| formula | space group | case | method | result | expt. |
|---|---|---|---|---|---|
| Ba₂N | R3̄m | - | PBEsol | density of states within about 0.2 eV of the Fermi level 0.670 states/eV per atom; mean Fermi velocity 2.784 10⁵ m/s; Drude plasma energy (mean over directions) 2.228 eV; Drude plasma energy (in the basal plane) 2.619 eV; Drude plasma energy (along c) 1.082 eV; resistivity times mean free path, ρλ (mean over directions) 29.71 10⁻¹⁶ Ω m² | - |
| KRb₃Br₄ | Pm3̄m | - | PBEsol | density 3.271 g/cm³; mean distance to the nearest neighbour 3.392 Å; lattice constant a 6.784 Å; mean distance from K to its 6 nearest neighbours 3.392 Å; mean distance from Rb to its 6 nearest neighbours 3.392 Å | - |
| SiC | Imm2 | - | PBEsol | volume 11.2 Å³ per atom | SiC (R3m): volume 10.33 Å³/atom (diffraction) |
| AuAl2 | Fm-3m | on the lattice of PtAl2 | revPBE | density of states within about 0.2 eV of the Fermi level 0.293 states/eV per atom; mean Fermi velocity 10.95 10⁵ m/s | - |